Calculated properties

DFT-PBE gives the calcium arsenide Ca₂As in I4/mmm a cell parameter a of 4.580 angstrom, a unit cell dimension c of 15.86 angstrom, a calculated density of 3.095 g/cc, an average nearest-neighbor distance of 3.014 angstrom and a shortest interatomic distance d_min of 2.958 angstrom. Experiment gives Ca2As (I4/mmm) a = 4.63, c = 15.56 Å (tetragonal).
DFT-r2SCAN predicts that a manganese atom occupying a chromium lattice site (Mn_Cr) in full-Heusler CrCo₂Si (1 of 8 replaced) has a cell parameter a of 5.589 angstrom, a mean distance between the dopant and its 8 nearest neighbours of 2.423 angstrom and a relative change in volume per atom of -0.004 %.
PBE+D3(BJ) predicts that In₃GaSe₃S in P3m1 has a cell parameter a of 3.922 angstrom and a unit cell dimension c of 16.54 angstrom.
DFT-PBEsol predicts that a platinum atom occupying a palladium lattice site (Pt_Pd) (next to 3 Li, 1 Na and 8 Pd) in NaLiPd₆ intermetallic in C2/m (biaxial ε∥ = +2% on (001) ≡ {101}_tet, 4.17% Pt) has a cell parameter a of 8.940 angstrom, a lattice parameter b of 3.932 angstrom, a unit cell dimension c of 7.531 angstrom, a mean distance between the dopant and its 12 nearest neighbours of 2.739 angstrom and a relative change in volume per atom of 0.130 %.
DFT-PBEsol gives the yttrium scandium indium nitride YScInN₃ in P3m1 a cell parameter a of 3.322 angstrom and a unit cell dimension c of 15.87 angstrom.
DFT-PBE predicts that a vanadium atom occupying a titanium lattice site (next to 3 S and 3 Se) in Ti₃SeS₂ in P6̄m2 (16.7% V doping) has a cell parameter a of 3.305 angstrom, a unit cell dimension c of 9.762 angstrom, a mean distance between the dopant and its 6 nearest neighbours of 2.478 angstrom and a relative change in volume per atom of -1.655 %.
DFT-PBE gives GeSn₃PO₇ in Pmm2 (middle pair) a cell parameter a of 6.471 angstrom, a lattice parameter b of 6.693 angstrom, a unit cell dimension c of 7.546 angstrom and a d_min(P–P) of 3.360 angstrom.
DFT-PBE predicts that BaNiS2 in P4/nmm has a cell parameter a of 4.413 angstrom and a unit cell dimension c of 8.961 angstrom. Measurements on it find a = 4.44, c = 8.897 Å (tetragonal layered, edge-sharing NiS5 pyramids, single crystal, single-crystal x-ray diffraction).